Simulation summary

trigonal ordered Ta0.75Nb0.25W2 [P3m1], Zr_Ta (next to 3 Nb and 5 W), substituted fraction x = 1/12 | DFT (r2SCAN) | substitutional energy: 0.81 eV
CrGa4 [R-3m], Ti substituting for Cr, 1 in 5 | r²SCAN+rVV10 | substitutional energy: 0.86 eV
rhombohedral Y8C3NS4 [R-3m], V_S^× (site 1 of 2), 32-atom simulation cell | DFT-PBEsol | D(E) averaged from about 0.4 eV below to about 0.4 eV above E_F: 0.234 states/eV per atom
monoclinic TaPt2S3Se3 [Cm], two-dimensional structure, layer number N = 1 | r²SCAN+D3(BJ) (remark: doubtful) | work function Φ: 4.72 eV
Mn3Ga, (10-10) thin film, thickness ≈ 9 Å, Al substituted for the outermost Ga | hybrid DFT (HSE06) (remark: doubtful: the result may owe much to the strain of another method's geometry) | work function Φ: 4.53 eV
NaCl-type tin monoselenide, Be_Sn, substituted fraction x = 1/27 | DFT-PBEsol (remark: doubtful) | substitutional energy: 0.75 eV
scheelite lutetium orthovanadate | SG4 | calculated largest energy gap near the Fermi level: 2.524 eV | calculated energy gap between occupied and unoccupied states: 2.524 eV [expt.: LuVO4 (I41/amd): band gap = 3.79 eV (normal-incidence reflectance maximum)]
monoclinic TlIn2N3O6 [C2] | DFT-PBEsol | conduction-band effective mass: 0.77 mₑ
Ru4RhAl5 [P4/mmm], (101) surface, 8.7 Å film | hybrid DFT (HSE06) (remark: doubtful: it includes the strain energy of another functional's geometry) | E_surf: 2.69 J/m2
monoclinic CsAuTeSe2 [C2/c], (001) facet, 3.6-Å-thick slab | PBEsol+D3 | IP: 4.67 eV
tetragonal SrPtGe3 [I4mm], (100) facet, 9.0-Å-thick slab | rVV10 | work function Φ: 4.12 eV
tetragonal Ca8Y [I4/mmm], (001) facet, 10.9-Å-thick slab | hybrid DFT (HSE06) | work function Φ: 2.82 eV